Simulation summary

Pt2Nb (space group I4/mmm) was studied in optB86b-vdW, where its volume equals 16.2 Å³/atom. In the lab, Pt2Nb (Immm) shows a volume of 15.60 Å³/atom (diffraction).
Within GGA-PBEsol, Ga4Ni3CoGe4 (space group I-42m) (-3.6% [110] uniaxial strain) is found to have a volume of 14.0 Å³/atom.
Ag2CuAsSe4 (space group I-4) was studied in SevenNet-0 (machine-learned potential), where its volume equals 25.2 Å³/atom.
GeP (germanium phosphide) (space group R-3m) was studied in LDA, where its volume equals 20.7 Å³/atom. In the lab, GeP (C2/m) shows a volume of 20.75 Å³/atom (90 K, diffraction).
Within LDA, Al3InP3Sb (space group P3m1) is found to have a volume of 23.3 Å³/atom.
TeO3 (tellurium trioxide) (space group R-3c) (biaxially strained by -1.6% in the (10-10) plane) was studied in LDA, where its volume equals 11.1 Å³/atom. In the lab, unstrained TeO3 (R-3c) shows a volume of 11.35 Å³/atom (diffraction).
Within LDA, Ta6C5 (space group C2/m) is found to have a volume of 11.7 Å³/atom.
Within GAM, CdCsCl2Br (space group P4/mmm) is found to have a volume of 33.0 Å³/atom.